| crystal | space group | system | functional | remark | result | lab value |
|---|---|---|---|---|---|---|
| tetragonal Ca4PtAu | P4/mmm | (101) surface plane, 4.0 Å film | mBEEF | - | WF 2.64 eV | - |
| orthorhombic NbCoGe | Pnma | - | r²SCAN | - | volume 13.9 Å^3/atom | - |
| monoclinic AgAuS2 | C2/m | (010) surface plane, 7.2 Å film | HISS | - | WF 4.75 eV | - |
| hexagonal ordered Si0.5Ge0.5 | P-6m2 | Sn_Ge (site 1 of 3), 1 in 24 | r²SCAN | - | a 3.920 angstrom; c-axis length 19.42 angstrom; average of the 4 shortest interatomic distances from the doping site 2.536 angstrom; relative change in volume per atom 1.055 % | - |
| tetragonal RhCoP | P4/nmm | (101) surface plane, 9.0 Å film | r²SCAN | - | mean NN distance 2.240 angstrom; film thickness (nucleus to nucleus) 7.751 angstrom; shortest interatomic distance 2.194 angstrom | - |
| triclinic CrRh2Se4 | P-1 | Mn_Rh, 1 in 8 | HSE06 | doubtful: it includes the strain energy of another functional's geometry | substitution energy -0.38 eV | - |
| Sr2Pd4CuGe3 | C222 | Ag substituting for Pd (site 2 of 3), 1 in 12 | PBEsol | - | electronic DOS in a window of about ±0.4 eV centered on the Fermi energy 0.512 states/eV per atom | - |
| MgFeCr3AlO8 | R3m | neutral Cr vacancy, 28-atom cell, from the pure elements | vdW-DF-C09 | not the ground state; doubtful: it includes the strain energy of another functional's geometry | defect formation energy 3.57 eV | - |
| MnCoGe | P63/mmc | Rh substituting for Co, 1 in 12 | HSEsol | - | electronic DOS in a window of about ±0.4 eV centered on the Fermi energy 0.256 states/eV per atom; spin polarization near the Fermi level -2.95 %; total magnetization of the cell 53.31 μB; largest atomic spin magnetic moment 3.791 μB | - |
| cubic ZrPtCuAl | F-43m | - | EAM (force field) | without LO-TO splitting | ω_max(Γ) 217 cm-1 | - |
| tetragonal LiSrSb | P4/nmm | - | PBEsol | - | elastic tensor component C44 26.33 GPa; Hill-averaged Poisson ratio 0.214; longitudinal wave velocity of the polycrystalline aggregate 3.954 km s⁻¹; transverse elastic wave velocity in the polycrystal 2.386 km s⁻¹; θD from elastic constants 262.1 K | - |
| hexagonal BaGa | P63/mmc | (11-20) surface plane, 11.2 Å film | HSE06 | - | calculated energy gap 0.00 eV | - |
| B2 nickel monoaluminide | Pm-3m | Hf_Ni, 1 in 16 | r2SCAN+rVV10 | - | substitution energy 3.06 eV | - |
| wolframite indium tantalate | - | Co_Ta, 1 in 4 | HSE06 | - | a 4.790 angstrom; lattice parameter b 5.748 angstrom; c-axis length 5.140 angstrom; average of the 6 shortest interatomic distances from the doping site 1.879 angstrom; relative change in volume per atom -2.290 % | - |
| hexagonal AgCuGa | P-6m2 | neutral Ag_Cu, 36-atom cell, from the pure elements | r²SCAN | - | defect formation energy 0.09 eV | - |
| tetragonal ScMnSi | P4/nmm | - | MACE-MPA-0 (machine-learned potential) | - | heat of formation -0.65 eV/atom | - |
| monoclinic La2RhGa | P21/m | - | PET-OMAD-S (machine-learned potential) | without LO-TO splitting | ω_max(Γ) 169 cm-1 | - |
| LaCoIrGe2 | I-4m2 | - | PBEsol | - | heat of formation -0.70 eV/atom | - |
| orthorhombic Zr6Al2InN3 | Cmcm | - | HSE06 | doubtful: it includes the strain energy of another functional's geometry | formation energy referenced to the P63/mmc phases of Zr2InN and Zr2AlN 6.465 meV/atom | - |
| monoclinic V4Cr4Mo | Cm | - | vdW-DF2 | - | electronic DOS in a window of about ±0.4 eV centered on the Fermi energy 0.892 states/eV per atom; formation energy referenced to the C2/m phases of V4Mo5 and V4Cr5 17.62 meV/atom | - |
| monoclinic ordered Zr0.5Ti0.5Te2 | P2/m | Ga_Ti, 1 in 4 | rVV10 | - | substitution energy 2.08 eV | - |
| Hf4C3N | - | film, in (110) orientation,, about 11 Å thick ({100} on the underlying cubic axes), with Si for the outermost C | PBEsol | - | mean NN distance 2.240 angstrom; thickness t measured between outermost atomic centres 11.26 angstrom; nearest-neighbour separation between a substitutional atom and the host film 2.486 angstrom | - |
| Mn3Si2Te6 | P-31c | neutral Mn vacancy (site 2 of 2), 44-atom cell | r²SCAN | not the ground state | total magnetization of the cell 53 μB; largest atomic spin magnetic moment 4.627 μB | - |
| KNaNbOF5 | P4/nmm | - | SevenNet-l3i5 (machine-learned potential) | - | volume 17.7 Å^3/atom | KNaNbOF5 (Pna21): volume 15.75 Å³/atom (153 K, diffraction) |